Calculated properties

- PdNb₂S₆ (space group C2/m), uniaxial strain ∥ [010]: -2%: HSE06+D3(BJ) computed energy gap 0.00 eV
- WMoO6 (space group R3m): DFT-PBEsol computed energy gap 1.74 eV
- BiAs₃Se₆ (space group P2₁/m), under biaxial strain of -0.75% in the (001) plane: GW (G0W0@r2SCAN) computed energy gap 0.95 eV
- CuSn₂Sb₃ (space group Cm): DFT (LDA) computed energy gap 0.00 eV
- CoAl (space group P213), on the lattice of PtAl: DFT (r2SCAN) computed energy gap 0.00 eV [lab value: unstrained CoAl (Pm-3m): band gap 0 eV (metallic, no gap)]
- ScOF (space group R-3m): DFT (LDA) computed energy gap 4.35 eV
- Ta₅C₃P₂ (space group R-3m), uniaxial strain ∥ [0001]: +1.5%: DFT-PBEsol computed energy gap 0.00 eV
- Ti2Pd3NiGe3 (space group Amm2), -1.5% biaxial strain in the (001) plane: rev-vdW-DF2 computed energy gap 0.00 eV
- HgB2GeO6 (space group R-3), -1.5% biaxial strain in the (11-20) plane: MS-PBEl computed energy gap 2.48 eV
- GaSc2N3 (space group Cmcm), -1.5% biaxial strain in the (100) plane: hybrid DFT (HSE06) computed energy gap 2.23 eV
- Cs₂UO₄ (space group Cmmm), uniaxial strain ∥ [100]: +3%: DFT (r2SCAN) computed energy gap 2.21 eV
- MnV₅B₈ (space group C2): DFT-PBEsol computed energy gap 0.00 eV
- TaMo₈ (space group I4/mmm), under biaxial strain of +1% in the (100) plane: DFT-PBEsol computed energy gap 0.00 eV
- ordered Cd₀.₂₅Hg₀.₂₅Zn₀.₅Te (space group Pm): r2SCANh computed energy gap 1.33 eV
- TaRuPd₄ (space group F-43m), lattice parameters set to TaRuNi₄ values: DFT (r2SCAN) computed energy gap 0.00 eV
- Cs6BiSbSe6 (space group R3m): hybrid DFT (HSE06) computed energy gap 2.46 eV
- CoSi₂ (space group P6/mmm): hybrid DFT (HSE06) computed energy gap 0.00 eV
- beta-O, biaxially strained by +2% in the (0001) plane, cell otherwise fixed: HSEsol computed energy gap 4.28 eV
- BaCdH₄F₈ (space group F222): hybrid DFT (HSE06) computed energy gap 7.89 eV
- ordered Cs₀.₅K₀.₅TiO₆I (space group C2), under biaxial strain of +1.6% in the (001) plane: hybrid DFT (HSE06) computed energy gap 3.76 eV
- ordered GaP₀.₂As₀.₈ (space group R-3m), lattice parameters set to In₅PAs₄ values: DFT-PBEsol computed energy gap 0.00 eV [lab value: unstrained GaP0.2As0.8 (alloy, F-43m): band gap 1.62 eV (300 K)]
- anticotunnite Li₂O: LAK computed energy gap 6.77 eV [lab value: Li2O (Fm-3m): optical gap 6.6 eV (optical absorption)]
- TiCoAg (space group I4mm), under 7.5 GPa: MS-B86bl computed energy gap 0.00 eV
- ordered Cs₁.₅Rb₀.₂₅K₀.₂₅HgP (space group Cm), lattice parameters set to Cs₆RbKAu₄P₄ values: DFT-PBEsol computed energy gap 0.00 eV